Computed values

rutile VO2 (space group P42/mnm)
functional: PBEsol
net moment: 0.33 μB per atom

Ga4AlP5 (space group Imm2), -1.5% (010) biaxial strain
functional: PBE
calculated band gap: 1.42 eV

MoRu3 (space group Pm-3m)
functional: PET-OMat-S (machine-learned potential)
shear modulus (Hill average): 138.5 GPa
Young's modulus (Hill average): 357.3 GPa
elastic constant C11: 394.3 GPa
elastic constant C12: 227.2 GPa
elastic constant C44: 194.4 GPa
Poisson's ratio (Hill average): 0.289

rock-salt SnSb (space group Fm-3m), -1% uniaxial strain along [001]
functional: r²SCAN
density of states within about 0.2 eV of the Fermi level: 0.384 states/eV per atom
mean Fermi velocity: 14.49 10⁵ m/s
energy relative to the unstrained cell: 1.133 meV/atom
uniaxial stress, positive in tension: -1.337 GPa

fcc palladium, P = 5 GPa
functional: MEAM (force field)
volume: 14.4 Å³ per atom
expt.: Pd (Fm-3m) at ambient pressure: volume 14.71 Å³/atom (diffraction)

Cu2InAlO4 (space group P2/m), +1.5% [010] uniaxial strain
functional: SevenNet-0+D3(BJ) (machine-learned potential)
energy relative to the unstrained cell: 1.187 meV/atom
uniaxial stress, positive in tension: 2.090 GPa

Ti3AlC2 (titanium aluminum carbide 312) (space group P63/mmc)
functional: PET-MAD-S 1.6 (machine-learned potential)
volume: 12.8 Å³ per atom

InGaAs2 (space group P4/mmm), in the unit cell of InGaSb2
functional: r²SCAN
density of states within about 0.2 eV of the Fermi level: 0.382 states/eV per atom
mean Fermi velocity: 8.982 10⁵ m/s

ScSbSe2Te, 2D sheet, under an in-plane biaxial strain of +1%
functional: MACE-MPA-0 (machine-learned potential)
lowest optical phonon at the zone centre (negative if imaginary): 52.67 cm⁻¹

B2 CaCd (space group Pm-3m)
functional: PBE
density: 4.491 g/cm³
mean distance to the nearest neighbour: 3.321 Å
lattice constant a: 3.835 Å
mean distance from the Ca site to its 8 nearest neighbours: 3.321 Å
expt.: a = 3.83 Å (bcc)

WSeTe (space group P-6m2), +1.5% biaxial (0001) strain at constant perpendicular cell length
functional: PBE+D3(BJ)
energy relative to the unstrained cell: 5.945 meV/atom
mean in-plane stress, positive in tension: 2.824 GPa

ZrSn4S8Se2 (space group P3m1), +0.5% biaxial strain in the (0001) plane
functional: HSE06@PBE
calculated smallest direct gap: 1.929 eV

MgCdHf2O6 (space group R3)
functional: PBEsol
calculated band gap: 3.34 eV

InAlP2 (space group Ima2)
functional: PET-OMat-S (machine-learned potential)
volume: 23.5 Å³ per atom

Sn6C5Ge (space group Pmm2)
functional: PET-OMAD-S (machine-learned potential)
bulk modulus: 108 GPa

Sn2CSiO8 (space group C2), +3% (100) biaxial strain
functional: PBEsol+D3(BJ)
remark: doubtful
hole mass (harmonic mean over directions): 6.750 m_e